{"compound": "monoclinic BaRuO₄F", "space_group": "C2/m", "method": "r2SCAN", "largest spin moment on one atom [μB]": 0.451}
{"compound": "MgSc2MoO6", "space_group": "R3", "method": "r2SCAN+D3(BJ)-ATM", "largest spin moment on one atom [μB]": 1.221}
{"compound": "tetragonal spinel GeCu₂O₄", "experiment": "ordered moment 0.89 μB (for Cu, roughly, at 2 K, by neutron diffraction, on a powder)", "method": "LDA", "remark": "not the ground state", "largest spin moment on one atom [μB]": 0.587}
{"compound": "orthorhombic CuGeO₃", "space_group": "Pmma", "method": "r2SCAN+D3(BJ)-ATM", "remark": "not the ground state", "largest spin moment on one atom [μB]": 0.714}
{"compound": "(112̄0)-oriented trigonal RbCrVCl₆ surface", "space_group": "P312", "system": "6.2 Å slab", "method": "r2SCAN", "largest spin moment on one atom [μB]": 3.441}
{"compound": "(112̄0)-oriented trigonal CsInVCl₆ surface", "space_group": "P312", "system": "9.8 Å slab", "method": "HISS", "remark": "not the ground state; doubtful: the result may owe much to the strain of another method's geometry", "largest spin moment on one atom [μB]": 2.581}
{"compound": "CdI2-type CoBr₂", "system": "2D form, 1L", "method": "HSE06", "largest spin moment on one atom [μB]": 2.651}
{"compound": "(100)-oriented monoclinic NaMn₃O₆ surface", "space_group": "C2/m", "system": "9.4 Å slab", "method": "HISS", "largest spin moment on one atom [μB]": 3.413}
{"compound": "trigonal MnS₂O₆F₂", "space_group": "P3̄", "system": "neutral missing fluorine atom, 33-site supercell", "method": "r2SCAN+rVV10", "remark": "doubtful: the result may have an error that comes from the set-up or the analysis", "largest spin moment on one atom [μB]": 4.230}
{"compound": "(112̄0)-oriented rhombohedral VCoSi surface", "space_group": "R3̄m", "system": "7.5 Å slab", "method": "PBEsol", "largest spin moment on one atom [μB]": 1.612}
{"compound": "Ba2CuGe2O7", "space_group": "P-421m", "system": "(100) surface, 12.7 Å film", "method": "SOGGA", "largest spin moment on one atom [μB]": 0.563}
{"compound": "rhombohedral MgSnF₆", "space_group": "R3̄", "system": "substitutional antimony on the tin site, sublattice concentration 1/4", "method": "DSH", "remark": "doubtful: differences from other cells or methods may come from unequal k-meshes, smearings or other settings", "largest spin moment on one atom [μB]": 0.454}
{"compound": "α-TiCl₃", "method": "r2SCAN+D3(BJ)", "remark": "doubtful: the cells may be in different spin or electronic states, so their differences needn't come from the stated change", "largest spin moment on one atom [μB]": 0.866}
{"compound": "Gadox (Gd₂O₂S)", "system": "(101̄1) facet, 11.8 Å slab", "method": "PBEsol", "largest spin moment on one atom [μB]": 6.853}
{"compound": "Sr2CoTcO6", "space_group": "I4/m", "system": "(100) surface, 5.5 Å film", "method": "PBEsol", "remark": "not the ground state", "largest spin moment on one atom [μB]": 2.231}
{"compound": "HoOH", "space_group": "F-43m", "method": "HISS", "largest spin moment on one atom [μB]": 3.947}